DFT results

Q: What does HSE06@PBE give for the (0001) surface of beta-trisilicon tetranitride (t<sub>film</sub> = 4.4 Å)?
A: The computed minimum direct energy gap is 2.826 eV.
Measurements on bulk Si3N4 (Fd-3m) find a band gap of 5.05 eV.

Q: What does r²SCAN give for CaH2 [Fm-3m]?
A: The computed minimum direct energy gap is 3.467 eV.